Simulation summary

orthorhombic Ca5Sb4 [Cmce, orthorhombic] by r2SCAN+rVV10 -> density 4.19 g/cm³, energy above competing phases -7 meV/atom, cohesive energy 3.66 eV/atom
B2 ErAu by r²SCAN (remark: 4f moments left out) -> net magnetic moment 0.00 μB/atom
tetragonal YTh2SiN5 [P4/ncc, tetragonal], gap: G0W0, wavelength: 589, thickness: 500 by r²SCAN -> calculated Kane energy of the transition across the least direct gap 0.63 eV
tetragonal Co9H [I4/mmm, tetragonal], transition: Curie by PBE force theorem, mean field -> mean-field Curie temperature by the force theorem 1515 K
NaClF2 [C2/m] by r²SCAN -> density 2.48 g/cm³, cohesive energy 2.77 eV/atom
tetragonal CrGeNbO6 [P4_2nm, tetragonal] by r2SCAN+U -> formation energy -2.45 eV/atom
Sr2YSbO6 [P21/c] by HSE -> calculated band gap 5.78 eV
tetragonal Rb2Nb2F11 [I4/mmm, tetragonal] by r²SCAN -> density 3.32 g/cm³, cohesive energy 4.88 eV/atom
hexagonal K2NaSn3Bi3 [P6_3mc, hexagonal], no spin by r²SCAN -> density 5.42 g/cm³, cohesive energy 2.47 eV/atom
monoclinic Bi2TaO4F3 [Cm, monoclinic] by r2SCAN+D4 -> net magnetic moment 0.00 μB/atom
monoclinic CoF3 [C2, monoclinic] by r2SCAN+U -> density 3.56 g/cm³, energy above competing phases 41 meV/atom; vs expt.: CoF3 (phase not stated): density = 3.88 g/cm³ (hexagonal crystals)
tetragonal ordered Cd0.5Zn0.5Se [P-4m2, tetragonal] by HSE -> calculated least direct gap 1.80 eV; vs expt.: Cd0.5Zn0.5Se (alloy, F-43m): band gap = 2.1 eV (experimental value quoted from Adachi's 2009 compilation)
tetragonal GdCr2Si2 [I4/mmm, tetragonal] by r²SCAN -> bulk modulus 98 GPa
tetragonal Gd2AuBi4 [P-4m2, tetragonal] by r²SCAN -> net magnetic moment 0.00 μB/atom
Rb2AuSn [I-42m] by r²SCAN -> formation energy -0.28 eV/atom
BeCo2O4 [Fd-3m] by r²SCAN -> static dielectric constant 10.0
orthorhombic Cs3AgSn4 [Pmmn, orthorhombic] by GGA-PBE -> density 4.47 g/cm³, energy above competing phases -44 meV/atom, cohesive energy 2.47 eV/atom
trigonal LuTiSbO6 [P312, trigonal] by r²SCAN -> formation energy -2.81 eV/atom
monoclinic KCuH2 [C2/c, monoclinic] by AFQMC on cohesion (against r2SCAN) -> correction by AFQMC to the cohesive energy -0.09 eV per atom
tetragonal Lu2Pt2Pb [P4_2/mnm, tetragonal] by r²SCAN -> formation energy -1.11 eV/atom
rhombohedral LiSnBr3 [R-3c, rhombohedral] by r2SCAN+rVV10 -> net magnetic moment 0.00 μB/atom
orthorhombic Y2RhPt4Si3 [Ibam, orthorhombic] by r²SCAN -> formation energy -1.17 eV/atom
trigonal RbSrLaI6 [P312, trigonal] by r2SCAN+rVV10 -> net magnetic moment 0.00 μB/atom
orthorhombic MnN [Cccm, orthorhombic] by r²SCAN -> spin polarisation of a current along its best direction 0.0 %, largest altermagnetic splitting 0.00 eV, mean altermagnetic splitting 0.000 eV, lead of the best altermagnetic order over the best other -255.5 meV per magnetic atom